Simulation summary

* scheelite-type hafnium orthosilicate in I4$_{1}$/a, no. 88, interstitial H ($\mathrm{H_{i}}$): r²SCAN binding energy of one added H atom -3.52 eV, volume that one added H atom takes up 2.5 Å³, change of the cell's net moment with one H atom added 1 μB
* NdSc(BO$_{3}$)$_{2}$ in R$\bar{3}$, no. 148: r²SCAN (remark: 4f moments left out) magnetic moment 0.00 μB/atom
* Ga$_{2}$Ti$_{43}$O$_{22}$ in P3m1, no. 156: r²SCAN formation energy -1.93 eV/atom
* KTa$_{2}$W$_{2}$N$_{5}$ in P$\bar{6}$m2, no. 187: r²SCAN shear modulus 167 GPa, Young's modulus 413 GPa
* Ga2O3 in Pnma: HSE06 with spin-orbit coupling calculated band gap 4.26 eV [measured: Ga2O3 (phase not stated): band gap 4.6 eV (probably optical gap)]
* Bi$_{4}$GeTe$_{4}$ in P$\bar{3}$m1, no. 164: r2SCAN+D4 density 7.86 g/cm³, energy above competing phases 56 meV/atom, states at Fermi level 0.02 per eV per atom
* Ni$_{16}$CuGa$_{15}$ (110) in Fm$\bar{3}$m, no. 225, slab: large: r²SCAN adsorption energy of H by r2SCAN -0.55 eV, adsorption energy of Cl by r2SCAN -1.18 eV, adsorption energy of H less that of Cl by r2SCAN 0.63 eV
* Co$_{6}$GeSi (11$\bar{2}$0) in P$\bar{6}$m2, no. 187: r²SCAN work function 4.51 eV
* CrSi$_{2}$N$_{4}$ in R3m, no. 160: r²SCAN calculated band gap 0.73 eV
* w-boron arsenide: HSE calculated least direct gap 3.02 eV, calculated band gap with spin-orbit coupling 1.69 eV [measured: BAs (zinc blende, F-43m): smallest direct gap 4.12 eV (300 K, spectroscopic ellipsometry); BAs (zincblende, F-43m): band gap 1.82 eV]
* Sc$_{9}$Os$_{6}$Te$_{2}$ in P4mm, no. 99: r²SCAN (remark: the magnetic order is undecided) magnetic moment 0.00 μB/atom
* InNbO$_{3}$ in R$\bar{3}$, no. 148: HSE calculated least direct gap 1.67 eV